Simulation summary

MgZnO2 (R-3m); rigid-ion Morse (force field); average volume per atom: 9.3 Å³ per atom
Ru2BaS4O2 (C2); SCAN+rVV10; formation energy from the elements: -1.02 eV per atom
HgCd3Se2Te2 (P3m1); PET-OMat-S (machine-learned potential); elastic stiffness c44: 11.88 GPa; Poisson's ratio (Voigt–Reuss–Hill average): 0.338; polycrystalline longitudinal elastic wave velocity vl: 3.078 km/s; transverse sound velocity vt of the polycrystalline aggregate: 1.522 km/s; elastic Debye temperature θD: 158.2 K
LiSe8 (C2/m); rVV10; mean density of states in a window of roughly ±0.4 eV centred on EF: 0.292 states/eV per atom
Mo2ZrTaP4 (Pmm2); HSE06; average volume per atom: 15.4 Å³ per atom
Ta5MoCN5 (P3m1); PBEsol; min. optical phonon freq. at Γ (imag. as negative): 69.05 1/cm; phonon resistivity ρph perpendicular to c at room temperature: 26.95 μΩ-cm; c-axis resistivity due to electron-phonon scattering at room temperature: 3866 μΩ-cm; λep: 0.320; electronic mean free path at room temperature: 6.392 nm
ZnGaInO4 (R3m), external pressure of 10 GPa; DD-r2SCANH; computed band-gap energy: 4.35 eV; vs lab value: ZnGaInO4 (R-3m) at ambient pressure: band gap 3.5 eV (single crystal)
ZnMg3Si2S8 (R-3m); PBEsol; polycrystalline longitudinal elastic wave velocity vl: 6.829 km/s; transverse sound velocity vt of the polycrystalline aggregate: 3.677 km/s; elastic Debye temperature θD: 463.7 K
AlGaIn2N4 (P-42m); HSE12s; computed Eg^dir: 2.026 eV
ZnPt2TiLa (I-4m2); r2SCAN; average volume per atom: 19.8 Å³ per atom
HgCs2ClBr3 (Immm); r2SCAN+rVV10+SOC; conduction-band effective mass: 0.53 m0
Rb2LiTlCl6 (Fm-3m); r2SCAN; average volume per atom: 27.2 Å³ per atom
Cu2Na3KAs2 (Pm); r2SCAN+D3(BJ); average volume per atom: 21.8 Å³ per atom
sphalerite (ZnS), shear strain of +2.25% between the [110] and [001] directions; PBEsol (remark: without LO-TO splitting); highest phonon wavenumber at q = 0 (without LO–TO splitting): 282 1/cm; vs lab value: unstrained ZnS (F-43m): highest zone-centre phonon 278 cm⁻¹ (at 16 K, by Raman scattering)
LiRh2Zr (P4/mmm), shear strain of +3.6% between the [110] and [001] directions; HSE12; mean density of states in a window of roughly ±0.2 eV centred on EF: 0.322 states/eV per atom; ⟨vF⟩: 7.110 10⁵ m/s; strain energy: 3.817 meV atom⁻¹; τ: 2.354 GPa
MgGa2Se4 (Fd-3m), on the lattice of MgSc2Se4; LDA; computed band-gap energy: 0.38 eV; vs lab value: unstrained MgGa2Se4 (defect chalcopyrite-like, tetragonal, I-4): band gap 2.96 eV (powder, 300 K, UV-Vis-NIR diffuse reflectance)